DFT results

With GGA-PBEsol, we obtain for TiW2CrCo8 (P3m1) a ΔE_f of -0.06 eV atom⁻¹. Calculations on Ga2Te5 (Cmc21, No. 36) (+1.6% strain along [100], no Poisson relaxation) with PET-MAD-S 1.6+D3(BJ) (machine-learned potential) yield an energy relative to the unstrained structure of 1.589 meV/atom and an axial stress under uniaxial loading (tensile positive) of 0.966 GPa. With GGA-PBEsol, we obtain for foordite Nb2SnO6 an average volume per atom of 12.8 Å3/atom. When Nb2SnO6 (C2/c) is measured, the volume is 12.87 Å³/atom (diffraction). Calculations on Hg6MgTe7 (R3m, No. 160) with AM05 yield an average volume per atom of 35.1 Å3/atom. With MACE-MPA-0 (machine-learned potential), we obtain for Pd6Au5In (P2/m) (on the lattice of Pd6Au5Ag) a compression modulus of 143 GPa. With rVV10, we obtain for C6H6N4O2 (P-1, No. 2) (+1% (100) biaxial strain) an energy relative to the unstrained structure of 0.164 meV/atom and a direction-averaged in-plane stress σ_ip (positive for tension) of 0.527 GPa. With r²SCAN, we obtain for Cu4BaAs2 (R-3m, No. 166) (+1.6% (0001) biaxial strain, out-of-plane dimension fixed) an average nearest-neighbor distance of 2.579 Å, a distance from copper to the closest atom in its first coordination shell of 2.427 Å and a maximum first-shell Cu–neighbour separation r_max of 3.123 Å. With r²SCAN, we obtain for BaZn2Si2O7 (Cmcm) a hole effective mass m_h* harmonically averaged over directions of 2.610 m0 and a median ħω of optical transitions of 11.96 eV.